compound & symmetry & case & measured & theory & remark & result \\
\hline
chalcopyrite CuInS2 & I-42d & Ti substituting for Cu, 25% Ti & undoped CuInS2 (chalcopyrite, I-42d): band gap 1.53 eV (single crystal, 300 K, spectroscopic ellipsometry) & HSE06 hybrid DFT & doubtful: the moment doesn't fit the electron count, so bands are partly filled on this k-mesh & calculated max. energy gap near E_F 0.307 eV; calculated electronic gap between occupied and empty levels 0.000 eV; net μ_spin per cell 2 μ_B; maximum atom-resolved spin moment 1.526 μ_B \\
Ni2GeO4 (nickel germanate) & Fd-3m & - & ordered moment 2.2 μB (cubic, for Ni, 4.2 K) & CAM-B3LYP & - & calculated max. energy gap near E_F 7.143 eV; calculated electronic gap between occupied and empty levels 7.143 eV; maximum atom-resolved spin moment 1.739 μ_B \\
Ba2BiNbO6 & C2/m & Sn substituting for Bi, 1 in 4 & Ba2BiNbO6 (double perovskite, R-3): band gap 2.8 eV (film, 300 K, UV-vis-NIR absorption) & r²SCAN+SOC & - & calculated max. energy gap near E_F 1.302 eV; calculated electronic gap between occupied and empty levels 0.000 eV \\
Hf2ZrS4Se2 & P1 & Sb_{Zr} center, 1 of 4 replaced & - & HSE06+D3(BJ) & - & calculated max. energy gap near E_F 0.834 eV; calculated electronic gap between occupied and empty levels 0.000 eV \\
NaBa3SbO6 & R-3c & Na_{Sb}^× center, 44-atom host supercell & - & DSH & doubtful & calculated max. energy gap near E_F 2.544 eV \\
Ba3SrNb2O9 & P-3m1 & C_{O} center (6-fold site), 1 of 18 replaced & - & HSE06 hybrid DFT & - & calculated max. energy gap near E_F 1.488 eV; calculated electronic gap between occupied and empty levels 1.488 eV; net μ_spin per cell 2 μ_B; maximum atom-resolved spin moment 1.120 μ_B \\
Cu2ZnSnS4 & Pmn21 & P substituting for S (site 3 of 3), 1 in 16 & - & HSE06 hybrid DFT & - & calculated max. energy gap near E_F 1.153 eV; calculated electronic gap between occupied and empty levels 0.000 eV \\
NaTl2MnCl6 & I4/m & - & - & HSE06 hybrid DFT & doubtful & calculated max. energy gap near E_F 1.878 eV \\
ordered Mg0.75Zn0.25O & P-43m & - & - & TPSSh & - & calculated max. energy gap near E_F 3.747 eV; calculated electronic gap between occupied and empty levels 3.747 eV \\
CsRbSn2O3 & R-3m & - & - & HSE06 hybrid DFT & - & calculated max. energy gap near E_F 1.801 eV; calculated electronic gap between occupied and empty levels 1.801 eV \\
B4 magnesium selenide & - & Sn_{Se} center, 1 of 24 replaced & undoped MgSe (zinc blende, F-43m): band gap 4.05 eV (300 K) & N12-SX & - & calculated max. energy gap near E_F 0.997 eV; calculated electronic gap between occupied and empty levels 0.731 eV; net μ_spin per cell 2 μ_B; maximum atom-resolved spin moment 0.610 μ_B \\
InGa2As3 & Pmm2 & Si substituting for Ga (site 2 of 3), 1 in 8 & - & HSE06 hybrid DFT & - & calculated max. energy gap near E_F 0.474 eV; calculated electronic gap between occupied and empty levels 0.000 eV \\
SrH4N2 & Fddd & Lu_{Sr} center, 1 of 4 replaced & - & r2SCAN meta-GGA & - & calculated max. energy gap near E_F 2.731 eV; calculated electronic gap between occupied and empty levels 0.000 eV \\
CsHO & Pnma & K substituting for Cs, 1 in 16 & - & HSE06 hybrid DFT & - & calculated max. energy gap near E_F 5.197 eV; calculated electronic gap between occupied and empty levels 5.197 eV \\
spinel zinc gallate & Fd-3m & Se_{Zn} center, Se doping level: 12.5% & - & PBEsol+D3(BJ) & doubtful & calculated max. energy gap near E_F 1.438 eV \\
Rb2CoNi2S4 & Fmmm & neutral Co-on-Ni antisite, 36-atom cell & - & HSE06 hybrid DFT & - & calculated max. energy gap near E_F 2.215 eV; calculated electronic gap between occupied and empty levels 2.215 eV; net μ_spin per cell 5 μ_B; maximum atom-resolved spin moment 1.086 μ_B \\